Computed values

HfTi$_3$O$_8$ (P-42m); HSE06; calculated E$_g$^dir: 4.188 eV
Ga$_2$AlP$_3$ (P3m1); GW (G0W0@LDA); calculated E$_g$^dir: 2.508 eV
HfZrGe$_2$O$_8$ (Pmmm); HSEsol; calculated E$_g$^dir: 2.504 eV
Hg$_2$GeSe$_4$ (I-4), +1.5% (100) biaxial strain; LAK; calculated E$_g$^dir: 0.983 eV [observed: unstrained Hg2GeSe4 (I-4): band gap = 1.17 eV (powder, UV-vis diffuse reflectance)]
HfSn$_3$S$_3$Se$_5$ (P3m1); HSE03; calculated E$_g$^dir: 1.400 eV
SnO, sheet, -2% biaxial strain in its plane; PBEsol+SOC; calculated E$_g$^dir: 3.236 eV
4H-SnS$_2$ (P6$_3$mc); GW (G0W0@PBE); calculated E$_g$^dir: 2.260 eV [observed: SnS2 (CdI2 type, P-3m1): smallest direct gap = 2.88 eV (single crystal, forbidden direct transitions, optical absorption)]
GaAl$_2$P$_3$ (P3m1), constrained to the GaAl$_2$As$_3$ lattice; LDA+SOC; calculated E$_g$^dir: 1.285 eV
β-MoSi$_2$ (P6$_2$22), +3% (0001) biaxial strain; PBEsol (remark: doubtful: the gap is so narrow that the bands may be crossed or inverted); calculated E$_g$^dir: 0.337 eV
Mo$_2$SSe$_3$ (P3m1), +1% (0001) biaxial strain; GFN1-xTB (tight binding) (remark: doubtful: it relaxed to a cell whose proportions differ from the given one's by over 8%); calculated E$_g$^dir: 0.831 eV
Al2Se3 (P-3m1), +2.4% uniaxial strain along [1-100], other dimensions held; HSE06@PBE; calculated E$_g$^dir: 1.801 eV [observed: unstrained Al2Se3 (defect wurtzite, P63mc): band gap = 3.1 eV (300 K)]
monoclinic NiP$_2$ (C2/c); WC; calculated E$_g$^dir: 0.261 eV [observed: band gap = 0.5 eV (monoclinic, polycrystal, thermal gap extrapolated to 0 K, resistivity vs temperature)]
Hf$_2$ZrO$_6$ (Immm), 9 GPa; LDA; calculated E$_g$^dir: 3.521 eV
rutile-type SiO$_2$; HSE06@PBE; calculated E$_g$^dir: 7.307 eV [observed: optical gap = 8.75 eV (single crystal, 290 K, optical absorption threshold)]
wurtzite AlSb; PBE0; calculated E$_g$^dir: 2.215 eV [observed: AlSb (F-43m): smallest direct gap = 2.22 eV (single crystal, 300 K, p-type, electroreflectance)]
Ba$_2$ZrPbO$_6$ (P4/mmm), +3% (001) biaxial strain; LDA (remark: doubtful: the gap is so narrow that the bands may be crossed or inverted); calculated E$_g$^dir: 0.403 eV